Benchmark for C12H18N4O6U (P-1)

Volume
- lab: 9.92 Å³/atom (173 K, diffraction)
- calculated, r2SCAN+rVV10: 9.44 Å³/atom